{"formula": "(211) ordered InAs0.25P0.75 surface", "sg": "I-42m", "xc": "r2SCAN+rVV10", "surface energy per unit area [J/m2]": 0.93}
{"formula": "CaLu2O4", "sg": "Pnma", "xc": "r2SCAN0", "total (electronic + ionic) dielectric constant": 26.4}
{"formula": "beta-sodium gallate", "xc": "HSE", "calculated minimum direct band gap [eV]": 4.66}
{"formula": "Y6In2O", "sg": "Fm-3m", "xc": "Meep, on r2SCAN", "polarization extinction ratio (PER) of the wire grid at 365 nm [dB]": 16.9, "transmission of the wire grid at 365 nm [%]": 64}
{"formula": "strontium metaniobate", "sg": "Pbcn", "xc": "HSE", "mean atomic volume [A^3/atom]": 13.4, "observed": "SrNb2O6 (P21/c): volume 13.18 Å³/atom (diffraction)"}
{"formula": "GeV2O7", "sg": "Pa-3", "xc": "HSE", "calculated band gap [eV]": 4.10}
{"formula": "MgIn10O16", "sg": "R3m", "xc": "r²SCAN", "crystallographic density Dx [g/cc]": 6.44, "energy above the convex hull of competing phases [meV per atom]": 102, "cohesive energy per atom [eV/atom]": 4.47}
{"formula": "Zr4CN3", "sg": "C2/m", "xc": "r²SCAN", "incompressibility [GPa]": 254}
{"formula": "Zr2NiGe2", "sg": "C2/m", "xc": "r²SCAN", "rms Fermi velocity [10⁵ m/s]": 2.65, "plasma frequency ωp along a [eV]": 2.76, "b-axis plasma energy ħω_p [eV]": 2.50, "unscreened plasma frequency along c [eV]": 2.70}
{"formula": "ScZr3N", "sg": "Pm-3m", "xc": "r²SCAN", "mean atomic volume [A^3/atom]": 19.1}
{"formula": "double perovskite La2MgIrO6", "xc": "r²SCAN", "magnetic moment [Bohr magnetons per atom]": 0.00}
{"formula": "Y3C2", "sg": "P-3m1", "xc": "r²SCAN", "ρ(300 K) for 8 nm × 8 nm wire (r2SCAN, SOC-corrected where applicable) [μΩ-cm]": 53.9, "Drude relaxation time at room temperature [fs]": 28.1, "ρph(77 K) from Ziman's formula (r2SCAN, with any SOC correction) [μΩ-cm]": 4.72, "ħω_p (r²SCAN) [eV]": 2.03, "temperature coefficient of the phonon-limited resistivity at room temperature (r2SCAN, with any spin-orbit correction) [% per K]": 0.408, "maximum-to-minimum directional resistivity ratio from r2SCAN with any spin-orbit coupling correction": 10.00}